Calculated properties

La₃Ga [P4/mmm] / PET-OMat-S (machine-learned potential) / volume: 31.8 Å³ per atom
Fe₉Co₂Mn [P4/mmm] / MEAM (force field) / c44: 129.1 GPa / Hill-averaged Poisson ratio: 0.313 / longitudinal wave velocity of the polycrystalline aggregate: 6.027 km s⁻¹ / polycrystalline transverse sound velocity: 3.143 km s⁻¹ / Debye temperature ΘD from the average sound velocity: 461.1 K
rock-salt silver(I) fluoride / GGA-PBEsol / volume: 14.5 Å³ per atom; vs experiment: volume 14.89 Å³/atom (diffraction)
alpha-krypton difluoride, at 0.5 GPa / HSE06+D3 / CBM effective mass: 1.09 m_0
Co₃Ni [P6̄m2] / PBEsol+DMFT / largest local d moment surviving at long times in the paramagnet: 0.769 μB / maximum equal-time d-shell moment: 1.612 μB / ratio of the quasiparticle effective mass to the band mass: 2.112
HfZrPt2Pd4 [P4/mmm], -1.6% biaxial strain in the (110) plane / MACE-MPA-0 (machine-learned potential) / E(ε) − E(0): 9.011 meV atom⁻¹ / mean in-plane normal stress in the tension-positive convention: -5.676 GPa
CrRu₃ [Pmmn] / vdW-DF-cx / density of states N(E) averaged over approximately EF ± 0.2 eV: 0.986 states/eV per atom
iron thioindate (FeIn₂S₄) [I4̄], -1.5% biaxial strain in the (110) plane / GGA-PBEsol / magnetization M: 0.57 μB/atom
Fe5Cd [Cmmm] / vdW-DF-cx / density of states N(E) averaged over approximately EF ± 0.2 eV: 0.764 states/eV per atom / spin polarization near the Fermi level: -19.00 % / highest spin magnetic moment among all atomic sites: 2.464 μB
HfNiGeSi [P4/nmm] / MACE-MPA-0 (machine-learned potential) / volume: 15.6 Å³ per atom
KNaMnCl₆ [C2], spins 120° spiral / GGA-PBEsol / nearest-neighbor distance averaged over all atoms: 2.412 Å
Sr₃SnGe₅P₆ [Cm], on the lattice of Ca3SnGe5P6 / r²SCAN / nearest-neighbor distance averaged over all atoms: 2.588 Å / average of the 6 shortest interatomic distances from the Sr site: 2.994 Å